DFT-r2SCAN predicts that trigonal Ge$_2$VSbTe$_5$ [P3m1, trigonal] (-1.6% biaxial strain in the (0001) plane) has a density of electronic states g(E) within roughly 0.2 eV on either side of the Fermi level of 0.392 states/eV per atom, an electron spin polarization in an energy window around E$_F$ of 85.71 % and a largest local spin magnetic moment μ$_{spin}$ of 2.301 Bohr magnetons.
DFT-PBEsol gives rhombohedral LaFeO$_3$ [R-3c, rhombohedral] (at 12 GPa) a density of electronic states g(E) within roughly 0.2 eV on either side of the Fermi level of 0.522 states/eV per atom, an electron spin polarization in an energy window around E$_F$ of -66.50 % and a largest local spin magnetic moment μ$_{spin}$ of 2.348 Bohr magnetons. As measured, LaFeO3 (Pnma) at ambient pressure has an ordered moment of 3.77 μB (powder, for Fe, time-of-flight neutron diffraction).
vdW-DF-C09 predicts that trigonal ordered PtSe$_{1.5}$Te$_{0.5}$ [P3m1, trigonal] (-0.8% biaxial strain in the (0001) plane) has a density of electronic states g(E) within roughly 0.2 eV on either side of the Fermi level of 0.561 states/eV per atom, a ΔE vs. the undeformed cell of 1.124 meV atom⁻¹ and a mean in-plane stress (negative in compression) of -1.098 GPa.
DFT-PBEsol predicts that cubic MnCo$_3$ [Pm-3m, cubic] has a density of electronic states g(E) within roughly 0.2 eV on either side of the Fermi level of 1.371 states/eV per atom, a ⟨v$_F$⟩ of 2.776 10⁵ m/s, an electron spin polarization in an energy window around E$_F$ of 34.40 %, a modulus of rigidity (Hill average) of 167.9 GPa, a Hill Young's modulus E$_H$ of 387.9 GPa and a single-crystal elastic constant C11 of 331.4 GPa.
rev-vdW-DF2 predicts that hexagonal MoReTe$_4$ [P-6m2, hexagonal] has a density of electronic states g(E) within roughly 0.2 eV on either side of the Fermi level of 0.616 states/eV per atom, an electron spin polarization in an energy window around E$_F$ of 16.39 % and a largest local spin magnetic moment μ$_{spin}$ of 0.374 Bohr magnetons.
PBE+U+D3(BJ) predicts that trigonal CuGaO$_2$ [P3m1, trigonal] has a density of electronic states g(E) within roughly 0.2 eV on either side of the Fermi level of 0.262 states/eV per atom, a ⟨v$_F$⟩ of 1.906 10⁵ m/s, an electron spin polarization in an energy window around E$_F$ of -60.64 % and a largest local spin magnetic moment μ$_{spin}$ of 0.135 Bohr magnetons.
DFT (LDA) gives trigonal NbMoN$_2$ [P-3m1, trigonal] (+3% biaxial strain in the (11-20) plane, other dimensions held) a density of electronic states g(E) within roughly 0.2 eV on either side of the Fermi level of 0.436 states/eV per atom.
optB88-vdW gives B1 HfC a density of electronic states g(E) within roughly 0.2 eV on either side of the Fermi level of 0.140 states/eV per atom, a modulus of rigidity (Hill average) of 185.8 GPa, a Hill Young's modulus E$_H$ of 444.4 GPa, a single-crystal elastic constant C11 of 521.1 GPa, a single-crystal elastic constant C12 of 104.7 GPa and a single-crystal elastic constant C44 of 172.2 GPa. Measurements on it find a shear modulus of 193 GPa (300 K), a Young's modulus of 420 GPa (rocksalt, 298 K), a C11 of 500 GPa (B1 NaCl, 298 K), a C12 of 114 GPa (B1 NaCl, 298 K) and a C44 of 180 GPa.
DFT-r2SCAN gives hexagonal SbTaBi$_2$Cl$_2$ [P-6m2, hexagonal] a density of electronic states g(E) within roughly 0.2 eV on either side of the Fermi level of 0.416 states/eV per atom.
DFT (LDA) predicts that hexagonal NbSbBr [P-6m2, hexagonal] (+0.5% biaxial strain in the (0001) plane) has a density of electronic states g(E) within roughly 0.2 eV on either side of the Fermi level of 0.694 states/eV per atom.
DFT-PBEsol gives tetragonal Cu$_2$TlSe$_2$ [I4/mmm, tetragonal] (+2.4% biaxial strain in the (100) plane, other dimensions held) a density of electronic states g(E) within roughly 0.2 eV on either side of the Fermi level of 0.449 states/eV per atom, a ΔE vs. the undeformed cell of 6.425 meV atom⁻¹ and a mean in-plane stress (negative in compression) of 2.197 GPa.
DFT-r2SCAN gives monoclinic GeSiCSn [Cm, monoclinic] (+0.75% biaxial strain in the (001) plane) a density of electronic states g(E) within roughly 0.2 eV on either side of the Fermi level of 0.258 states/eV per atom, a ΔE vs. the undeformed cell of 0.746 meV atom⁻¹ and a mean in-plane stress (negative in compression) of 1.029 GPa.
PW91 gives tetragonal V$_2$N [I4$_1$/amd, tetragonal] a density of electronic states g(E) within roughly 0.2 eV on either side of the Fermi level of 0.881 states/eV per atom.
DFT-r2SCAN gives C15 TaCo$_2$ a density of electronic states g(E) within roughly 0.2 eV on either side of the Fermi level of 0.932 states/eV per atom, an electron spin polarization in an energy window around E$_F$ of 15.73 % and a largest local spin magnetic moment μ$_{spin}$ of 1.677 Bohr magnetons.
DFT (LDA) gives trigonal TiReS$_3$Se [P3m1, trigonal] (on the lattice of WReS3Se) a density of electronic states g(E) within roughly 0.2 eV on either side of the Fermi level of 0.756 states/eV per atom, an electron spin polarization in an energy window around E$_F$ of 10.37 % and a largest local spin magnetic moment μ$_{spin}$ of 0.282 Bohr magnetons.
revPBE predicts that cubic LaH$_3$ (-0.5% uniaxial strain along [110]) (remark: doubtful) has a density of electronic states g(E) within roughly 0.2 eV on either side of the Fermi level of 0.020 states/eV per atom.
DFT-PBE gives hexagonal La$_2$ScFeO$_6$ [P-6m2, hexagonal] (on the lattice of La2ScAlO6) a density of electronic states g(E) within roughly 0.2 eV on either side of the Fermi level of 0.267 states/eV per atom, an electron spin polarization in an energy window around E$_F$ of 16.87 % and a largest local spin magnetic moment μ$_{spin}$ of 3.179 Bohr magnetons.
DFT (LDA) gives trigonal CrAsCl [P3m1, trigonal] (remark: not the ground state) a density of electronic states g(E) within roughly 0.2 eV on either side of the Fermi level of 1.438 states/eV per atom, a ⟨v$_F$⟩ of 1.456 10⁵ m/s, an electron spin polarization in an energy window around E$_F$ of 63.13 % and a largest local spin magnetic moment μ$_{spin}$ of 2.676 Bohr magnetons.
DFT-PBE predicts that monoclinic NbW$_7$ [P2/m, monoclinic] has a density of electronic states g(E) within roughly 0.2 eV on either side of the Fermi level of 0.417 states/eV per atom.
LAK gives Pt4GeV [P-6m2] (+2.4% biaxial strain in the (0001) plane) (remark: doubtful: the average over energy may be far from the value at the Fermi level itself, and can even change the other way) a density of electronic states g(E) within roughly 0.2 eV on either side of the Fermi level of 0.788 states/eV per atom.
DFT-PBEsol gives rhombohedral CuRhO$_2$ [R-3m, rhombohedral] (at 6 GPa) a density of electronic states g(E) within roughly 0.2 eV on either side of the Fermi level of 0.941 states/eV per atom.
revPBE gives isoferroplatinum (Pt$_3$Fe) a density of electronic states g(E) within roughly 0.2 eV on either side of the Fermi level of 1.026 states/eV per atom, a ⟨v$_F$⟩ of 3.235 10⁵ m/s, an electron spin polarization in an energy window around E$_F$ of -32.82 % and a largest local spin magnetic moment μ$_{spin}$ of 3.252 Bohr magnetons. Experimentally, it has an ordered moment of 3.3 μB (Cu3Au type, for Fe, atomically ordered, neutron diffraction).
r2SCAN+rVV10 predicts that Th [Fm-3m] (started as I4/mmm) has a density of electronic states g(E) within roughly 0.2 eV on either side of the Fermi level of 1.145 states/eV per atom and a ⟨v$_F$⟩ of 7.150 10⁵ m/s.
optB88-vdW gives tetragonal TiHfCN [P4/mmm, tetragonal] a density of electronic states g(E) within roughly 0.2 eV on either side of the Fermi level of 0.313 states/eV per atom, a ⟨v$_F$⟩ of 6.384 10⁵ m/s, a modulus of rigidity (Hill average) of 197.2 GPa, a Hill Young's modulus E$_H$ of 472.2 GPa, a single-crystal elastic constant C11 of 491.1 GPa and a single-crystal elastic constant C12 of 143.1 GPa.
DFT-PBE predicts that tetragonal ordered PtSi$_{0.25}$Ge$_{0.75}$ [I4mm, tetragonal] has a density of electronic states g(E) within roughly 0.2 eV on either side of the Fermi level of 0.169 states/eV per atom.
DFT-r2SCAN predicts that monoclinic TaW$_3$Ag [Cm, monoclinic] (-2% uniaxial strain along [001]) (remark: doubtful: the average over energy may be far from the value at the Fermi level itself, and can even change the other way) has a density of electronic states g(E) within roughly 0.2 eV on either side of the Fermi level of 0.623 states/eV per atom.
vdW-DF2 gives monoclinic Pd$_2$Au$_3$Ag [C2/m, monoclinic] (-0.5% biaxial strain in the (001) plane) a density of electronic states g(E) within roughly 0.2 eV on either side of the Fermi level of 0.366 states/eV per atom, a ΔE vs. the undeformed cell of 0.611 meV atom⁻¹ and a mean in-plane stress (negative in compression) of -0.647 GPa.
DFT-r2SCAN predicts that tetragonal Sc$_2$Pd$_2$Pb [P4/mbm, tetragonal] has a density of electronic states g(E) within roughly 0.2 eV on either side of the Fermi level of 0.530 states/eV per atom.
DFT-PBE predicts that trigonal ordered In$_{0.75}$Ga$_{0.25}$Sb [P3m1, trigonal] (remark: doubtful) has a density of electronic states g(E) within roughly 0.2 eV on either side of the Fermi level of 0.027 states/eV per atom.
DFT (LDA) gives rhombohedral Ti$_2$CO [R-3m, rhombohedral] (-2% biaxial strain in the (11-20) plane) a density of electronic states g(E) within roughly 0.2 eV on either side of the Fermi level of 0.394 states/eV per atom.
DFT-PBE predicts that orthorhombic ordered Hf$_{0.5}$Ti$_{0.5}$WSi$_2$ [Pmm2, orthorhombic] has a density of electronic states g(E) within roughly 0.2 eV on either side of the Fermi level of 0.451 states/eV per atom.
vdW-DF predicts that Co2Ni2GeSi3 [Pm] has a density of electronic states g(E) within roughly 0.2 eV on either side of the Fermi level of 0.427 states/eV per atom.